First-principles data

Cr6C (C2/m) / r²SCAN / maximum on-site magnetic moment 2.78 μB / magnetisation μ_0M 0.27 T / abs(P(E_F)) 44 %
ScSBr (Pmmn) / diffusion Monte Carlo on cohesion (with LDA's fixed nodes) / atomisation energy per atom calculated with diffusion QMC 4.82 eV atom⁻¹
LiBe4P3 (Cmcm), (010) surface / r²SCAN / ionization energy 4.38 eV
L10 NiPd (P4/mmm), double counting: fixed, kelvin: 600 / PBEsol+DMFT at 600 K with a fixed double counting, paramagnetic / E_g (DMFT, paramagnetic) 0.0 eV / mass enhancement m*/m from DFT+DMFT 2.20 / DMFT-calculated electronic heat capacity coefficient per f.u. 30.4 mJ/(mol K²) / max. long-lived local moment m_z (DMFT, PM phase) 0.50 μB / largest instantaneous local magnetic moment along one axis from DMFT 1.07 μB
Li6MnO4 (Pnma) / r²SCAN+U / spin-spiral energy gain over the lowest collinear state 4.8 meV per magnetic atom / spin-spiral rotation angle per unit length 437 ° per nm / spin-spiral wavelength λ 8 Å / angle away from parallel or antiparallel alignment for the spiral's nearest rotating spins 38 °
MnTiN2 (P2/c) / SCAN / atomic volume 10.0 Å3/atom
Li5(O2)6 (P2/m) / r²SCAN / heat of formation -0.83 eV atom⁻¹
Th10Hf5TiO32 (P2), (411) surface / r²SCAN / surface energy γ 1.20 J/m²
AlO(NO3) (P63/m), (10-10) slab / r²SCAN / surface energy γ 0.34 J/m²
Pt3Se2 (P-62m) / r²SCAN+rVV10 / atomic volume 18.7 Å3/atom
PbAlF7 (Imma) / HSE / theoretical band gap 5.46 eV
TlAgF4 (R-3m) / G0W0 from HSE06 / lowest direct QP gap from one-shot GW starting from HSE06 3.24 eV / G0W0 offset of the lowest direct gap above the band gap (HSE06 starting point) 0.00 eV
ScIn3O3 (P4/mmm) / r²SCAN / magnetic moment per atom 0.00 Bohr magnetons per atom
Fe2O3 (I212121) / HSE / atomic volume 10.9 Å3/atom [expt.: Fe2O3 (R-3c): volume 10.09 Å³/atom (diffraction)]
Hf2MnIn (P4/mmm) / r²SCAN / maximum on-site magnetic moment 0.23 μB / magnetisation μ_0M 0.00 T / abs(P(E_F)) 0.00 % / magnetic energy difference ΔE = E_other − E_FM (lowest-energy other order) -55 meV per magnetic atom
Si3O4 (P-1) / r²SCAN / heat of formation -2.50 eV atom⁻¹